LiHf2ReO8 (#13) / r²SCANh / V/N 11.7 Å3/atom
KAg2VS4 (#3) / r²SCAN+rVV10 / V/N 26.0 Å3/atom
K2Pb2O3 (#199) / GGA-PBE / V/N 23.0 Å3/atom [lab value: volume 21.31 Å³/atom (diffraction)]
VSb (#63) / r²SCAN / V/N 21.0 Å3/atom